Computed values

crystal  space group  system  experimental value  theory  atomic volume [Å3/atom]
GaAl2N3  I4/mmm  -  -  HSE  8.6
Hf2MoAg  P4/mmm  -  -  HSE  19.3
La2PtAl3  R-3m  at 2 GPa  -  HSE  20.7
ordered InP0.4As0.6  I-4m2  -  -  WC  27.4
Pt8AgAu  P2/m  -  -  SevenNet-l3i5 (machine-learned potential)  16.1
Cd3Te2Se  Cm  -  -  GGA-PBEsol  32.1
wurtzite Si0.5Ge0.5  P6_3mc  -2.4% biaxial strain in the (0001) plane  -  PET-OMat-S (machine-learned potential)  21.1
TaW2B6  R-3m  -1.5% uniaxial strain along [11-20]  -  HISS  8.7
LiSnBr3  P2_1/m  -  -  rev-vdW-DF2  31.1
Ti2PtPdIn2  P-6m2  -  -  rSCAN  17.3
Pb3MgSnTe5  R3m  -  -  r²SCAN+SOC  32.6
MgSO4  I-4  -  MgSO4 (Pnma): volume 11.30 Å³/atom (4 K, diffraction)  HSEsol  17.5
MgHfN2  I4_1/amd  +1.2% uniaxial strain along [100]  -  PET-OMat-S (machine-learned potential)  11.4
Ni2CuSn  I4/mmm  -  Ni2CuSn (Fm-3m): volume 13.05 Å³/atom (diffraction)  r²SCAN+rVV10  12.8
ordered Al0.75In0.25Se  Pm-3m  -  -  AM05  21.1
AgCuSb  F-43m  -  -  HISS  19.6
LaCu2InO4  P-3m1  +1.5% biaxial strain in the (0001) plane  -  GGA-PBEsol  16.2
TaW4N5  Amm2  -  -  GGA-PBEsol  10.2
Ag3AuSe2  R32  -  Ag3AuSe2 (I4132): volume 20.62 Å³/atom (diffraction)  r²SCAN  25.7
SnTiSiGeO7  P1  -  -  MACE-MPA-0 (machine-learned potential)  12.7
K2Na4BiAs  Pmm2  -  -  r²SCAN  32.9
KAgTiF6  P312  -  -  SevenNet-0+D3(BJ) (machine-learned potential)  17.2
LaTeF  P4/nmm  -  -  LDA  22.1
RbCsAu4P2  I-4m2  -  -  PET-OMat-S (machine-learned potential)  34.5